Simulation summary

Compound	Space group	Case	experimental value	Method	Remark	Result
ZrWN	P3m1	on the lattice of ZrWC	-	PBEsol	-	phonon-induced electrical resistivity parallel to the basal plane at 300 K 26.87 micro-ohm cm; phonon resistivity ρph parallel to c at T = 300 K 20.21 micro-ohm cm; total EPC strength λ 0.557; conduction-electron mean free path at 300 K 5.004 nm
fcc calcium	No. 225	-3% biaxial strain in the (001) plane	unstrained Ca (Fm-3m): resistivity 3.5 μΩ cm (293 K); unstrained Ca (fcc, Fm-3m): resistivity 3.43 μΩ cm	r2SCAN	-	phonon-induced electrical resistivity parallel to the basal plane at 300 K 6.859 micro-ohm cm; phonon resistivity ρph parallel to c at T = 300 K 6.689 micro-ohm cm; conduction-electron mean free path at 300 K 21.32 nm
lutetium	No. 194	+2% uniaxial strain along [0001], other dimensions held	unstrained Lu (P63/mmc): resistivity 76.6 μΩ cm (in the basal plane, 295 K, handbook value), resistivity 34.7 μΩ cm (single crystal, along c, 298 K), electron–phonon coupling constant 0.31	r2SCAN	-	phonon-induced electrical resistivity parallel to the basal plane at 300 K 84.66 micro-ohm cm; phonon resistivity ρph parallel to c at T = 300 K 36.70 micro-ohm cm; total EPC strength λ 0.704; conduction-electron mean free path at 300 K 2.085 nm
HfNbC2	P4/mmm	on the lattice of TaNbC2	-	r2SCAN	-	phonon-induced electrical resistivity parallel to the basal plane at 300 K 19.08 micro-ohm cm; phonon resistivity ρph parallel to c at T = 300 K 12.90 micro-ohm cm; total EPC strength λ 0.612; conduction-electron mean free path at 300 K 6.584 nm
H-phase AlCTi2	-	at 10 GPa	AlCTi2 (211 MAX phase, P63/mmc) at ambient pressure: resistivity 36 μΩ cm (300 K); AlCTi2 (P63/mmc) at ambient pressure: resistivity 39 μΩ cm (300 K)	PBEsol	-	phonon-induced electrical resistivity parallel to the basal plane at 300 K 7.354 micro-ohm cm; phonon resistivity ρph parallel to c at T = 300 K 27.24 micro-ohm cm; total EPC strength λ 0.147; conduction-electron mean free path at 300 K 17.17 nm
WC-type molybdenum phosphide	-	at 4 GPa	-	PBEsol	-	phonon-induced electrical resistivity parallel to the basal plane at 300 K 10.85 micro-ohm cm; phonon resistivity ρph parallel to c at T = 300 K 7.850 micro-ohm cm; total EPC strength λ 0.262; conduction-electron mean free path at 300 K 11.79 nm
Ti-Mo compound Ti2Mo	No. 164	on the lattice of W2Mo	-	PBEsol	-	phonon-induced electrical resistivity parallel to the basal plane at 300 K 54.27 micro-ohm cm; phonon resistivity ρph parallel to c at T = 300 K 27.74 micro-ohm cm; total EPC strength λ 0.966; conduction-electron mean free path at 300 K 2.099 nm
hafnium tantalum nitride HfTaN2	No. 187	-	-	PBEsol	-	phonon-induced electrical resistivity parallel to the basal plane at 300 K 30.79 micro-ohm cm; phonon resistivity ρph parallel to c at T = 300 K 13.38 micro-ohm cm; total EPC strength λ 0.419; conduction-electron mean free path at 300 K 6.790 nm
hcp lithium metal	No. 194	-	Li (Im-3m): resistivity 9.26 μΩ cm (293 K); Li (bcc, Im-3m): resistivity 8.55 μΩ cm (273 K); Li (phase not stated): electron–phonon coupling constant 0.25 (point-contact (transport-like) lambda, free-electron model, point-contact spectroscopy)	r2SCAN	-	phonon-induced electrical resistivity parallel to the basal plane at 300 K 9.261 micro-ohm cm; phonon resistivity ρph parallel to c at T = 300 K 8.793 micro-ohm cm; total EPC strength λ 0.363; conduction-electron mean free path at 300 K 11.68 nm
CInTi2 MAX phase	-	-	resistivity 20 μΩ cm (300 K), resistivity 20 μΩ cm (polycrystal, 295 K)	r2SCAN	-	phonon-induced electrical resistivity parallel to the basal plane at 300 K 8.775 micro-ohm cm; phonon resistivity ρph parallel to c at T = 300 K 41.15 micro-ohm cm; total EPC strength λ 0.136; conduction-electron mean free path at 300 K 18.37 nm
NiAs-type CuSn	No. 194	+2.4% biaxial strain in the (0001) plane, other dimensions held	-	PBEsol	-	phonon-induced electrical resistivity parallel to the basal plane at 300 K 6.004 micro-ohm cm; phonon resistivity ρph parallel to c at T = 300 K 8.274 micro-ohm cm; total EPC strength λ 0.382; conduction-electron mean free path at 300 K 14.21 nm
tantalum tungsten molybdenum arsenide TaWMoAs3	No. 156	on the lattice of TaWMoP3	-	PBEsol	-	phonon-induced electrical resistivity parallel to the basal plane at 300 K 18.85 micro-ohm cm; phonon resistivity ρph parallel to c at T = 300 K 12.55 micro-ohm cm; total EPC strength λ 0.285; conduction-electron mean free path at 300 K 8.463 nm
rock-salt ScAs	Fm-3m	+1% biaxial strain in the (001) plane	unstrained ScAs (Fm-3m): resistivity 219 μΩ cm (powder, 300 K, four-lead)	r2SCAN	-	phonon-induced electrical resistivity parallel to the basal plane at 300 K 19.76 micro-ohm cm; phonon resistivity ρph parallel to c at T = 300 K 18.16 micro-ohm cm; total EPC strength λ 0.102; conduction-electron mean free path at 300 K 29.87 nm
PtCu3	Pm-3m	-0.75% biaxial strain in the (111) plane	unstrained PtCu3 (Pm-3m): resistivity 2.7 μΩ cm (298 K, ordered, phonon part only); unstrained PtCu3 (ordered L1_2, Pm-3m): resistivity 2.7 μΩ cm (298 K, phonon part only, residual resistivity subtracted)	PBEsol	doubtful	phonon-induced electrical resistivity parallel to the basal plane at 300 K 3.182 micro-ohm cm; phonon resistivity ρph parallel to c at T = 300 K 3.465 micro-ohm cm; total EPC strength λ 0.117; conduction-electron mean free path at 300 K 29.47 nm
AsNbSi	No. 129	-1% biaxial strain in the (001) plane	unstrained AsNbSi (P4/nmm): resistivity 410 μΩ cm (300 K)	PBEsol	doubtful	phonon-induced electrical resistivity parallel to the basal plane at 300 K 30.63 micro-ohm cm; phonon resistivity ρph parallel to c at T = 300 K 51.35 micro-ohm cm; total EPC strength λ 0.160; conduction-electron mean free path at 300 K 16.53 nm
tin antimonide	No. 107	-	SnSb (phase not stated): resistivity 28.4 μΩ cm (298 K); SnSb (alloy, R-3m): electron–phonon coupling constant 0.52 (by McMillan's formula, inverted McMillan formula)	PBEsol	-	phonon-induced electrical resistivity parallel to the basal plane at 300 K 8.320 micro-ohm cm; phonon resistivity ρph parallel to c at T = 300 K 58.09 micro-ohm cm; total EPC strength λ 0.501; conduction-electron mean free path at 300 K 11.46 nm